crystal, symmetry, system, method, result, measured
tetragonal NiCoHfSi2, I-4m2, "(100) biaxial strain, ε∥ = +1.5%, ε⊥ = 0", GGA-PBEsol, net spin moment 0.11 Bohr magnetons per atom, -
ordered W0.5Mo0.5Se2, -, "2D sheet, strained +0.8% along both in-plane axes", HSE06@PBE, VBM depth below vacuum 5.39 eV, -
body-centered cubic Nb, -, -, r²SCAN, volume per atom 18.0 A^3/atom, volume = 18.07 Å³/atom (diffraction)
trigonal AlCuNi, P3m1, -, GGA-PBE, volume per atom 12.5 A^3/atom, -